Compound & Space group & experiment & Theory & Mean atomic volume [Å3/atom] \\
\hline
GeSi$_8$C & R3m & - & GGA-PBEsol & 18.3 \\
Ga$_3$NPAs & Imm2 & - & SevenNet-0 (machine-learned potential) & 18.5 \\
Ti4MoIr5 & P4/mmm & - & r²SCAN & 14.8 \\
Ca$_2$ZnN$_2$ & I4/mmm & volume = 16.26 Å³/atom (diffraction) & SevenNet-l3i5 (machine-learned potential) & 16.4 \\
HfMnRhGe & F$\bar{4}$3m & - & GGA-PBEsol & 14.2 \\
ordered Ba$_{0.5}$Ca$_{0.5}$ZnSn & Cm & - & GGA-PBEsol & 26.3 \\
ordered In$_{0.25}$Al$_{0.5}$Ga$_{0.25}$P$_{0.75}$As$_{0.25}$ & Pm & - & r²SCAN & 22.2 \\
TaPtCuZn & F$\bar{4}$3m & - & PET-MAD-S 1.6 (machine-learned potential) & 14.8 \\
SrCa$_2$NSb & P4/mmm & - & PET-OMat-S (machine-learned potential) & 25.0 \\
K$_2$NiF$_6$ & Fm$\bar{3}$m & - & HSE & 15.3 \\
BaRu2O6 & P-31m & - & MACE-MPA-0 (machine-learned potential) & 15.6 \\
AlSiP & Cm & - & r²SCAN & 20.5 \\
WC-type ZrTe & - & volume = 23.63 Å³/atom (diffraction) & optPBE-vdW & 24.7 \\
Rh$_2$AgSn$_4$ & R$\bar{3}$m & - & GGA-PBEsol & 20.8 \\
KTlSe2 & I4/mcm & - & HSE03 & 30.2 \\
ScAlTa$_2$O$_8$ & P1 & - & GGA-PBEsol & 10.4 \\
La$_2$CoPtGe$_4$ & Amm2 & - & GGA-PBEsol & 19.6 \\
Ba$_2$GeO$_2$Te$_2$ & P2$_1$/m & - & GGA-PBEsol & 25.3 \\
IrPdZnSn & I$\bar{4}$m2 & - & r²SCAN & 15.6 \\
RuCuAl$_3$ & I4mm & - & MACE-MPA-0 (machine-learned potential) & 13.6 \\
GaAl$_3$InBP$_6$ & Cm & - & GFN1-xTB (tight binding) & 20.7 \\
Cd4S3Se & Pmmm & - & LDA & 19.8 \\
ScZrTaO$_6$ & P4$_2$nm & - & SevenNet-l3i5 (machine-learned potential) & 12.5 \\
ordered PbSnSe$_{0.5}$Te$_{1.25}$S$_{0.25}$ & C2/m & - & r²SCAN & 31.3 \\